formula & symmetry & system & experimental value & theory & cell volume per atom [Å3/atom] \\
\hline
Ag$_{2}$CdGeSe$_{3}$Te & #8 & - & - & MS0 & 27.6 \\
bismuth indate & #33 & -1.2% biaxial strain in the (001) plane & unstrained BiInO3 (Pna21): volume 13.99 Å³/atom (diffraction) & SevenNet-l3i5 (machine-learned potential) & 14.5 \\